Calculated properties

r²SCAN predicts that ZnCa₂O₃ in Cmc2₁ has a total magnetic moment per atom of 0.00 μ_B/atom.

r²SCAN+rVV10 predicts that VAlSeS₃ in P2₁ has a ΔE_f of -0.84 eV per atom.

r²SCAN+U+rVV10 gives copper(II) metasilicate (CuSiO₃) in P1̄ a shear modulus G of 43 GPa and a modulus of elasticity of 111 GPa.

r²SCAN predicts that Sc₆Si in Cmcm (NSP calculation) has a volume per atom of 22.5 A^3/atom.

r²SCAN+U gives Ta₉Os₇Cu₂Na₁₄O₄₈ in R3̄ a ΔE_f of -2.26 eV per atom.

r²SCAN+U+rVV10 predicts that CoThCl6 in P2/c has a ΔE_f of -1.90 eV per atom.

Measurements on MnCaSi (P4/nmm) find a volume of 20.81 Å³/atom (diffraction). r²SCAN predicts that MnCaSi in P4/nmm has a volume per atom of 20.7 A^3/atom.

r²SCAN+rVV10 gives BiAu₂Sr₂As in Pmma a bulk modulus K of 57 GPa.